PBEsol+D3 gives CsF6Rb2Sb (R3, No. 146) a volume of 21.2 Å³ per atom.
r2SCAN predicts that CaCoF6 (R-3m, No. 166) has a volume of 11.7 Å³ per atom.
r2SCAN predicts that tetragonal S2Si has a volume of 22.3 Å³ per atom. In the lab, it shows a volume of 21.34 Å³/atom (diffraction).
AM05 predicts that Al10MnRe (Imm2, No. 44) has a volume of 14.4 Å³ per atom.
HISS gives Zr4CoCu (Cmmm) a volume of 18.8 Å³ per atom.
SevenNet-l3i5 (machine-learned potential) gives Ag3Au3O4 (R-3m, No. 166) a volume of 17.8 Å³ per atom.
r2SCAN gives HgPbSe4Sn2 (C2/m, No. 12) a volume of 27.0 Å³ per atom.
PBEsol+D3(BJ) predicts that Ag2CdGeS4 (I-42m, No. 121) (under uniaxial strain of -1% in the [100] direction) has a volume of 22.0 Å³ per atom.